DFT results

compound & symmetry & functional & result & lab value \\
\hline
CdZnSSe & Pm & DD-r²SCANH & calculated bandgap energy 2.5 eV & Cd0.5Zn0.5S0.5Se0.5 (wurtzite, P63mc): band gap 2.45 eV (film, 300 K, optical transmission) \\
Cd3 Mg1 S1 Te3 & Amm2, No. 38 & HSE06 hybrid DFT & E_form -0.7 eV atom⁻¹ & - \\
wurtzite cadmium sulphide & - & r2SCAN meta-GGA & calculated bandgap energy 1.6 eV & band gap 2.4 eV (295 K) \\
chalcopyrite-type zinc silicon phosphide & - & r2SCAN meta-GGA & wavenumber of the lowest-lying optical phonon at the Brillouin zone centre (negative if imaginary) 109.3 cm⁻¹; mean high-frequency relative permittivity 9.488; static refractive index n(0) averaged over directions 3.080 & electronic permittivity 9.68 (along c, 300 K, infrared reflectivity), refractive index 3.06 (at 900 nm, in the basal plane, 300 K) \\